DFT results

According to SevenNet-0 (machine-learned potential), Mg$_{2}$Cd$_{2}$ZnSe$_{5}$ (Imm2) (remark: without LO-TO splitting) has a highest optical phonon frequency at Γ of 266 cm-1.

Experimentally, ScVO4 (I41/amd) has a volume of 11.79 Å³/atom (296 K, diffraction). At the mBEEF level, scheelite-type scandium orthovanadate shows a V/N of 10.6 Å³ per atom.

According to BEEF-vdW, MnFeSi8 (Cmmm) has a V/N of 14.4 Å³ per atom.

At the AM05 level, ZrRuFePb (F$\bar{4}$3m) (remark: without LO-TO splitting) shows a highest optical phonon frequency at Γ of 209 cm-1.

At the r2SCAN+D3(BJ) level, Cs$_{2}$SeI$_{4}$ (I4/mmm) (+2.4% (001) biaxial strain) shows an E$_{strain}$ of 2.404 meV atom⁻¹ and a mean biaxial stress (tension positive) of 0.306 GPa.

At the r2SCAN level, TaVWRu (P4mm) (-4.5% [110] uniaxial strain) shows a calculated energy band gap of 0.00 eV.

At the HISS level, HfTiIn (P4/nmm) shows a near-Fermi-level density of states (DOS, window half-width ≈ 0.2 eV) of 0.627 states/eV per atom.

According to B1WC, HgGaBr$_{4}$ (P$\bar{1}$) (P = 6 GPa) has a calculated energy band gap of 3.32 eV.

At the HSE06 level, TlGa4AlP6 (P3m1) (remark: without LO-TO splitting) shows a highest optical phonon frequency at Γ of 463 cm-1.

According to LDA, In$_{2}$AlGaAs$_{2}$Sb$_{2}$ (Pm) has a V/N of 27.7 Å³ per atom.

According to r2SCAN, BaPdO$_{3}$ (Pm$\bar{3}$m) has an E$_{f}$ of -1.49 eV atom⁻¹.

At the HSEsol level, B2 CoZr (Pm-3m) (remark: not the ground state) shows a magnetization M of 0.51 Bohr magnetons per atom.